Simulation summary

| compound | space group | case | functional | volume [Å³ per atom] | experiment |
|---|---|---|---|---|---|
| TiAg | P-6m2 | 1 + 1 superlattice | EAM (force field) | 17.7 | TiAg (P4/mmm): volume 17.17 Å³/atom (diffraction) |
| NbMnFe | Imma | - | rMS-RPBEl | 12.7 | - |
| Y2CoAl3 | Cm | - | N12 | 19.4 | - |
| Sr4Ti3O10 | I4/mmm | biaxially strained by +1% in the (001) plane | rigid-ion Morse (force field) | 13.0 | - |
| MgHg5Se4Te2 | P3m1 | biaxially strained by +2% in the (0001) plane | DFT (PBEsol) | 31.0 | - |
| YAgTe2 | P3m1 | - | SCAN+rVV10 | 30.9 | - |
| ordered Ge0.25Si0.75 | P-4m2 | biaxially strained by +0.75% in the (001) plane | optPBE-vdW | 21.5 | - |
| WCo | P4/mmm | - | OFR2 | 12.7 | - |